DFT results

Task: estimate the DFT-PBEsol result for CsTlBa2Br6 [R3].
Answer: lowest Γ-point phonon frequency excluding acoustic modes (imaginary reported as negative) 31.17 cm-1, mean electronic dielectric constant ε_∞ 3.083, directionally averaged long-wavelength refractive index 1.756 and signed birefringence (n_ε − n_ω) -0.024

Q: What does rVV10 give for CuSiS3 [Pmma]?
A: The atomic volume is 21.0 Å^3/atom.

Task: estimate the DFT (r2SCAN) result for TiCd2Sn [P4/mmm].
Answer: (ρλ)_ab 16.77 10⁻¹⁶ Ω m² and c-axis resistivity–mean free path product 20.06 10⁻¹⁶ Ω m²

Q: What does N12 give for ordered In0.6Ga0.4P0.8Sb0.2 [Cm]?
A: The harmonic mean of the directional hole effective masses is 0.142 mₑ and the mixing enthalpy with respect to Cm In5P4Sb and Cm Ga5P4Sb is 1.061 meV/atom.

Task: estimate the hybrid DFT (HSE06) result for ordered SrMg0.5Zn0.5 [R3m].
Answer: atomic volume 39.5 Å^3/atom

Q: What does DFT (r2SCAN) give for LiIrS2 [R-3m]?
A: The atomic volume is 16.1 Å^3/atom.

Task: estimate the MGGAC result for TiPtNiZn [I-4m2] (-0.75% [100] uniaxial strain) (remark: doubtful: the average over energy may be far from the value at the Fermi level itself, and can even change the other way).
Answer: electronic density of states near the Fermi level (within about 0.2 eV) 0.480 states/eV per atom

Task: estimate the SevenNet-0 (machine-learned potential) result for YScAg4 [C2/m].
Answer: K_0 73 GPa

Task: estimate the hybrid DFT (HSE06) result for ordered In0.25Ga0.75As [I-42m] (6 GPa).
Answer: atomic volume 22.5 Å^3/atom

Q: What does DFT (r2SCAN) give for CdN6 [C2] (10 GPa) (remark: without LO-TO splitting)?
A: The top zone-centre optical mode is 2227 cm-1.

Task: estimate the hybrid DFT (HSE06) result for ScRhGa5 [P4/mmm].
Answer: formation enthalpy -0.66 eV per atom

Q: What does DFT (r2SCAN) give for ZnPbHgSnS4 [Pmm2]?
A: The mean bond length at the Zn site for 6-fold coordination is 2.711 angstrom.

Q: What does TPSSh give for scheelite-type barium molybdate(VI) (ε_biax = +1.5% in the (001) plane)?
A: The calculated minimum direct energy gap is 5.072 eV.
In the lab, unstrained BaMoO4 (scheelite, I41/a) shows an optical gap of 4.47 eV (powder, ball-milled 30 min at 850 rpm, crystallite size 27 nm, UV-Vis absorption).

Task: estimate the DFT (r2SCAN) result for Mn2CoAl [F-43m] (+1.5% [110]/[001] shear strain).
Answer: lowest Γ-point phonon frequency excluding acoustic modes (imaginary reported as negative) 162.8 cm-1

Task: estimate the MACE-MPA-0 (machine-learned potential) result for NiAu3 [P4/mmm] (ε_biax = -1.5% in the (001) plane).
Answer: energy relative to the unstrained structure 1.314 meV/atom and ⟨σ_∥⟩ (tension positive) -1.006 GPa

Task: estimate the hybrid DFT (HSE06) result for In4NP2As [Cm].
Answer: atomic volume 23.3 Å^3/atom

Q: What does PET-OMAD-S (machine-learned potential) give for Sc3IrIn2Al3 [P-62m]?
A: The K_0 is 85 GPa.

Q: What does PET-OMat-S (machine-learned potential) give for chalcopyrite silver gallium ditelluride?
A: The lowest Γ-point phonon frequency excluding acoustic modes (imaginary reported as negative) is 28.74 cm-1.

Task: estimate the DFT (r2SCAN) result for LaNi4Cu [F-43m].
Answer: formation enthalpy -0.10 eV per atom
Experiment gives LaNi4Cu (P6/mmm) a formation enthalpy of -143.1 kJ/mol (298 K).

Q: What does hybrid DFT (HSE06) give for V2W [C2/m]?
A: The atomic volume is 14.0 Å^3/atom.

Q: What does hybrid DFT (HSE06) give for AgAsO3 [C2/m]?
A: The calculated bandgap is 1.98 eV.

Q: What does MS0 give for Na2ScSbS4 [P2/m]?
A: The formation enthalpy is -1.32 eV per atom.

Task: estimate the TM result for 1T-VTe2 [P-3m1] (+4.5% shear strain between [1-100] and [11-20]).
Answer: electronic density of states near the Fermi level (within about 0.2 eV) 0.547 states/eV per atom, mean magnitude of the group velocity on the Fermi surface 2.852 10⁵ m/s, spin polarization near the Fermi level 61.07 % and largest atomic spin magnetic moment 1.368 μ_B

Task: estimate the DFT-PBEsol result for Ag2Tl [Cm].
Answer: atomic volume 20.1 Å^3/atom

Q: What does DFT (r2SCAN) give for LiHg2BSe4 [I-4]?
A: The atomic volume is 23.1 Å^3/atom.

Task: estimate the DFT (r2SCAN) result for Fe3N [P6322] (remark: without LO-TO splitting).
Answer: top zone-centre optical mode 569 cm-1

Task: estimate the OFR2 result for Ni2PdIn [P4/mmm] (fixed Ni2AuIn cell) (remark: doubtful).
Answer: mean magnitude of the group velocity on the Fermi surface 2.555 10⁵ m/s

Task: estimate the WC result for TaVPd2 [P4mm].
Answer: electronic density of states near the Fermi level (within about 0.4 eV) 0.868 states/eV per atom

Task: estimate the HSE12 result for CaHfSb2 [R3m] (fixed CaTiSb2 cell).
Answer: electronic density of states near the Fermi level (within about 0.2 eV) 0.173 states/eV per atom and mean magnitude of the group velocity on the Fermi surface 6.496 10⁵ m/s

Q: What does DFT (r2SCAN) give for YCo2P2 [I4/mmm] (-2.4% biaxial strain in the (100) plane)?
A: The electronic density of states near the Fermi level (within about 0.2 eV) is 0.311 states/eV per atom, the spin polarization near the Fermi level is 3.72 %, the largest atomic spin magnetic moment is 0.832 μ_B, the energy relative to the unstrained structure is 17.71 meV/atom and the ⟨σ_∥⟩ (tension positive) is -9.039 GPa.

Q: What does PBE0 give for GdNbO4 [I41/amd]?
A: The calculated bandgap is 6.44 eV.
In experiments on GdNbO4 (monoclinic fergusonite, C2/c), the band gap is 4.93 eV (powder, UV-vis diffuse reflectance).

Q: What does BEEF-vdW give for YRuSi [P-6m2]?
A: The lowest Γ-point phonon frequency excluding acoustic modes (imaginary reported as negative) is 110.9 cm-1.